Computed values

- AlAu₃GaLa in P2/m, monoclinic: DFT (PBE) average DOS within approximately ±0.2 eV of the Fermi level 0.449 states/eV per atom
- α-quartz silicon(IV) oxide, +1.2% equibiaxial strain in (0001): DFT (PBE) (remark: doubtful) hole effective mass (harmonic mean over directions) 3.309 m₀
- Fe2Co5Ni3 in P3m1: SevenNet-0 (machine-learned potential) VRH shear modulus G 66.52 GPa, E_VRH 176.9 GPa, elastic stiffness coefficient c11 273.4 GPa, elastic stiffness coefficient c12 119.4 GPa, elastic stiffness coefficient c13 94.20 GPa, elastic stiffness coefficient c33 414.8 GPa
- zirconium(IV) oxide in P4₂/nmc, tetragonal, +1% strain applied along the [001] axis: DFT (PBEsol) energy relative to the unstrained structure 0.925 meV per atom, axial stress under uniaxial loading (tensile positive) 2.784 GPa
- face-centered cubic nickel: DFT (PBE) compression modulus 195 GPa; vs lab value: bulk modulus = 183 GPa (isothermal)
- diamond cubic elemental tin: MACE-MPA-0 (machine-learned potential) V/N 36 Å3/atom; vs lab value: volume = 34.19 Å³/atom (diffraction)
- GdSc in Pm3̄m, cubic: DFT (r2SCAN) (remark: not the ground state) V/N 29 Å3/atom
- beta-MnNi, at 15 GPa: MEAM (force field) V/N 11 Å3/atom; vs lab value: MnNi (Pm-3m) at ambient pressure: volume = 13.23 Å³/atom (diffraction)
- KFeHf2F11 in Cm: DFT (r2SCAN) largest local spin magnetic moment μ_spin 3.730 Bohr magnetons
- La₃Mg in Pm3̄m, cubic: DFT (PBEsol) compression modulus 34 GPa
- Sn2GeSi in Pmm2, -1.5% uniaxial strain along [100]: DFT (PBE) first-shell Si bond distance (max.) 2.632 Å, mean transverse strain ε_trans 0.355 %
- Co₆MnNi in P4/mmm, tetragonal: MACE-MPA-0 (machine-learned potential) VRH shear modulus G 90.87 GPa, E_VRH 230.2 GPa, elastic stiffness coefficient c11 239.7 GPa, elastic stiffness coefficient c12 135.3 GPa, elastic stiffness coefficient c13 124.2 GPa, elastic stiffness coefficient c33 235.0 GPa
- LiNa₂O₄Sb in P6̄m2, hexagonal: DFT (PBE) cell parameter a 3.639 Å, c-axis length 9.394 Å, crystal density 3.678 g/cm3, mean distance to the closest neighbouring atom 2.086 Å
- MgZn3S4 in Cm: MACE-MPA-0 (machine-learned potential) formation energy -1.0 eV per atom
- BiIn₂O₆Y in P3̄m1, trigonal, +4.5% equibiaxial strain in (0001): SevenNet-l3i5 (machine-learned potential) energy relative to the unstrained structure 32.17 meV per atom, ⟨σ_∥⟩ (tension positive) 6.914 GPa
- Ag₃AuIn₂ in P6̄m2, hexagonal, +3.6% biaxial strain parallel to (0001), zero out-of-plane strain: r2SCAN+D3(BJ) calculated band gap 0.0 eV
- CuPt-type GaInP₂: revPBE+D3(BJ) frequency of the lowest Γ-point optical mode (negative values denote imaginary frequencies) 58.41 cm⁻¹
- BST 50/50 in P4/mmm, tetragonal: DFT (r2SCAN) (remark: doubtful: it includes the strain energy of another functional's geometry) formation energy -3.5 eV per atom
- AlAsGa₂P₂ in P3m1, trigonal, -1% strain applied along the [11̄00] axis: GFN1-xTB (tight binding) energy relative to the unstrained structure 0.590 meV per atom, axial stress under uniaxial loading (tensile positive) -0.891 GPa
- Cd₃HgSTe₃ in Pm, monoclinic: DFT (PBEsol) minimum first-shell distance around S 2.520 Å, first-shell S bond distance (max.) 2.644 Å
- Al₂IrPt in P4/mmm, tetragonal, +2% equibiaxial strain in (001): DFT (PBE) calculated band gap 0.0 eV
- BN₃Sc₂ in P4/mmm, tetragonal: DFT (LDA) (remark: doubtful: it includes the strain energy of another functional's geometry) formation energy -1.0 eV per atom
- AlB₅N₅P in Cm, monoclinic, strained +0.75% in shear between [100] and [010]: PBE+D3(BJ) mean distance to the closest neighbouring atom 1.519 Å, minimum first-shell distance around N 1.431 Å, first-shell N bond distance (max.) 1.475 Å
- antimony oxysulfide, 2D sheet, in-plane uniaxial ε = +4.8%, ⊥ shortest lattice translation, other dimensions kept constant: DFT (r2SCAN) E_vac − E_CBM 3.3 eV
- AgHfSi₂ in P4/nmm, tetragonal: PET-OMAD-S (machine-learned potential) frequency of the lowest Γ-point optical mode (negative values denote imaginary frequencies) 75.22 cm⁻¹
- Li₂NbO₆Ta in R3, rhombohedral, ε = -3% along [0001], all other strain components zero: PET-OMat-S (machine-learned potential) energy relative to the unstrained structure 7.436 meV per atom, axial stress under uniaxial loading (tensile positive) -7.370 GPa
- ScYN2 in P4/mmm: DFT (LDA) formation energy -2.2 eV per atom
- TiMo2ReS8 in P3m1: PBE+D3(BJ) net spin moment 0.0 μB per atom
- Ge2SbScTe5 in P3m1, +3.6% biaxial strain in the (0001) plane: DFT (LDA) calculated band gap 0.3 eV
- BaCd₂S₃ in Cmmm, orthorhombic, at 2 GPa: DFT (PBEsol) average DOS within approximately ±0.2 eV of the Fermi level 0.122 states/eV per atom
- AlLaPb in I4₁md, tetragonal: DFT (r2SCAN) V/N 28 Å3/atom
- Al₃N₄Y in Cmmm, orthorhombic, -1.5% equibiaxial strain in (001): DFT (PBE) (remark: without LO-TO splitting) maximum zone-center phonon frequency (no LO-TO splitting) 749 cm⁻¹